First-principles data

We ran DFT-r2SCAN on α-Ti$_2$Be$_{17}$ and found that its volume per atom is 8.8 Å³ per atom.
We ran DFT-r2SCAN on SrCaGe [Pnma, no. 62] and found that its volume per atom is 30.5 Å³ per atom. Experimentally, SrCaGe (Pnma) has a volume of 30.77 Å³/atom (diffraction).
When Tl3AlF6 [R-3] is calculated with DFT-r2SCAN, the volume per atom is 17.2 Å³ per atom.
When CaV$_2$O$_5$ [Pmmn, no. 59] is calculated with r²SCANh, the volume per atom is 12.4 Å³ per atom.
We ran DFT-r2SCAN on ordered Hf$_{0.5}$Zr$_{2.5}$N$_2$ [C2/m, no. 12] and found that its volume per atom is 14.5 Å³ per atom.
When Nb$_3$Mn$_7$FeIn [P3m1, no. 156] is calculated with DFT-r2SCAN, the volume per atom is 14.4 Å³ per atom.
When BaPd2In [Pmmn] is calculated with DFT (LDA), the volume per atom is 24.1 Å³ per atom.
We ran DFT-r2SCAN on Fe$_4$AlGe [C2/m, no. 12] and found that its volume per atom is 12.4 Å³ per atom.
We ran DFT-r2SCAN on Ca$_3$Pd$_3$Ga$_8$ [Immm, no. 71] and found that its volume per atom is 18.6 Å³ per atom.
When ordered ZnSnSb$_{1.5}$P$_{0.5}$ [C2, no. 5] is calculated with r²SCAN+rVV10, the volume per atom is 28.6 Å³ per atom.
When Ca$_3$VO$_6$ [R-3, no. 148] is calculated with DFT-r2SCAN, the volume per atom is 13.4 Å³ per atom.
When Li$_2$AgF$_6$ [P4$_2$/mnm, no. 136] is calculated with DFT-r2SCAN, the volume per atom is 11.2 Å³ per atom.
When Fe2O3 [Ia-3] is calculated with DFT-HSE06, the volume per atom is 10.3 Å³ per atom. Experimentally, Fe2O3 (R-3c) has a volume of 10.04 Å³/atom (diffraction).
When Li2HgSnTe4 [I-42m] is calculated with DFT-r2SCAN, the volume per atom is 33.0 Å³ per atom.
We ran DFT-r2SCAN on Ir$_4$Si$_5$ [P2$_1$/m, no. 11] and found that its volume per atom is 14.5 Å³ per atom.
When Nb$_6$Mo$_5$Ir [Immm, no. 71] is calculated with DFT-r2SCAN, the volume per atom is 16.6 Å³ per atom.